Calculations on Ca3Ag2AuPSb2 (Amm2, No. 38) with PBEsol yield a mean atomic volume of 22.3 Å³/atom.

With HSE06, we obtain for a Sb_{Se} center (next to 1 In and 3 Zn) in Zn3InAlSe6 (R3, No. 146) (1 in 18) a calculated maximum bandgap in the neighbourhood of the Fermi energy of 1.792 eV and a calculated HOMO-LUMO gap of 0.000 eV.

Calculations on Cu2SiSe2S (Cmc21, No. 36) with rVV10+U (remark: doubtful: it includes the strain energy of another functional's geometry) yield a mixing enthalpy with respect to Cmc21 Cu2SiS3 and Cmc21 Cu2SiSe3 of 15.65 meV/atom.

Calculations on the (100) MgZnTe2 surface (Pna21, No. 33) (11.4 Å film) with LDA (remark: doubtful: it includes the strain energy of another functional's geometry) yield a surface energy per unit area of 0.38 J/m2.

Calculations on the (100) Zn6S5Te surface (C2, No. 5) (5.8 Å film) with PET-OMAD-S (machine-learned potential) yield a surface energy per unit area of 0.52 J/m2.

With PET-OMAD-S (machine-learned potential), we obtain for Sc4STe5 (C2/m, No. 12) a mean atomic volume of 26.2 Å³/atom.

Calculations on the (110) Mn3FeNi2 surface (P4/mmm, No. 123) (4.0 Å film) with r²SCAN yield a surface energy per unit area of 1.94 J/m2.

Calculations on the (100) marcasite-type nickel diarsenide surface (11.8 Å film) with r²SCAN yield a surface energy per unit area of 1.32 J/m2.

With PET-MAD-S 1.6 (machine-learned potential), we obtain for a neutral Ge vacancy (next to 6 Hf and 3 Ti) in HfTiGe (P31m) (27-atom cell, from the pure elements) an energy of formation of 3.83 eV.

With HSE06, we obtain for Ga6P4AsSb (P3m1, No. 156) a calculated maximum bandgap in the neighbourhood of the Fermi energy of 0.605 eV and a calculated HOMO-LUMO gap of 0.605 eV.

Calculations on Ni2B2ClF9 (P1) (far pair) with rVV10 (remark: not the ground state) yield a net spin magnetic moment per cell of 8 μ_B and a largest local spin magnetic moment μ_spin of 1.740 μ_B.

With r2SCAN+D3(BJ)-ATM, we obtain for Sc6SnGeS4 (C2/m) a formation energy from the elements of -1.72 eV atom⁻¹.

Calculations on Zr5NbB3C2 (C2/m, No. 12) with HSE03 yield a calculated band gap of 0.00 eV.

Calculations on La2Nb25C27 (I4/mmm, No. 139) (middle pair) with PET-OMat-S (machine-learned potential) yield a pair interaction energy E_int (negative values indicate attraction) of 0.671 eV.

Calculations on Cu6Al (R-3m, No. 166) with HSE06 yield a calculated band gap of 0.00 eV.

With HSE06, we obtain for an Al_{Te} center (4-fold site) in digallium pentatelluride (Ga2Te5) (I4/m, No. 87) (1 in 20) a calculated maximum bandgap in the neighbourhood of the Fermi energy of 1.195 eV and a calculated HOMO-LUMO gap of 0.000 eV. As measured, Ga2Te5 (I4/m) has a smallest direct gap of 1.36 eV (film, optical absorption corrected for scattering).

Calculations on the (010) monoclinic Cu2SiS3 surface (16.6 Å film) with LDA yield an ionization potential of 5.50 eV.

With LDA, we obtain for a sheet of MoSSe (R3m) (2 layers) a harmonic average of the effective mass of holes over crystal directions of 1.169 m_e.

Calculations on a Pb_{Co} center (12-fold site) in Co2Al5 (P63/mmc, No. 194) (1 in 8) with r2SCAN+rVV10 yield a density of states within about 0.4 eV of the Fermi energy of 0.362 states/eV per atom.

Calculations on a Zn_{Al} center (3-fold site) in Ga2AlN2As (P3m1, No. 156) (1 in 6) with r2SCAN+D4 yield an energy of substitution of 0.50 eV.

Calculations on the (100) RbAgI2 surface (I-4m2, No. 119) (4.5 Å film) with HSE06 yield an electron affinity (EA) of 2.45 eV.

Calculations on a neutral V_{Te} center (site 2 of 2) in Pt4SSe5Te2 (Pm, No. 6) (24-atom cell, from the pure elements) with rev-vdW-DF2 yield an energy of formation of 1.99 eV.

Calculations on CdZn4Se2Te3 (Cm, No. 8) with DD-r2SCANH yield a calculated maximum bandgap in the neighbourhood of the Fermi energy of 2.071 eV and a calculated HOMO-LUMO gap of 2.071 eV.

Calculations on the (100) CrFeCo2 surface (I-4m2, No. 119) (5.2 Å film) with r²SCAN (remark: doubtful) yield a WF of 4.44 eV.

Calculations on the (101) CaZn surface (Pm-3m, No. 221) (10.2 Å film) with PBEsol yield a calculated band gap of 0.00 eV.

Calculations on Cr substituting for Bi in rhombohedral BiFeO3 (R3c) (1 in 8) with HISS yield a calculated maximum bandgap in the neighbourhood of the Fermi energy of 3.978 eV, a calculated HOMO-LUMO gap of 3.978 eV, a net spin magnetic moment per cell of 3 μ_B and a largest local spin magnetic moment μ_spin of 4.148 μ_B.

Calculations on the (100) Ti2NiAl surface (I4/mmm, No. 139) (4.1 Å film) with HSE06 yield a calculated band gap of 0.00 eV.

Calculations on the (010) Ag2HgSiSe3Te surface (Cm, No. 8) (4.2 Å film) with HISS+SOC yield an ionization potential of 6.01 eV.

With HSE06, we obtain for a neutral V_{Sr} center (site 2 of 2) in Sr3HfAl2O9 (P-3m1, No. 164) (45-atom cell, from the pure elements) (remark: doubtful: it includes the strain energy of another functional's geometry) an energy of formation of 10.56 eV.

With PBEsol, we obtain for a neutral V_{Sn} center (4-fold site) in Au2Sn3 (P63/mmc, No. 194) (40-atom cell) a density of states within about 0.4 eV of the Fermi energy of 0.407 states/eV per atom.

With HSE06, we obtain for the (010) Ni2AlP surface (P21/c, No. 14) (13.6 Å film) a calculated band gap of 0.00 eV.

With MACE-MPA-0 (machine-learned potential), we obtain for Ta4CN (C2/m, No. 12) a G_VRH of 101.5 GPa, a Hill Young's modulus EH of 271.3 GPa, an isotropic Poisson ratio (VRH) of 0.337, a polycrystalline longitudinal sound velocity of 5.192 km s⁻¹, a polycrystalline shear wave velocity of 2.576 km s⁻¹ and an elastic-constant Debye temperature TD of 360.9 K.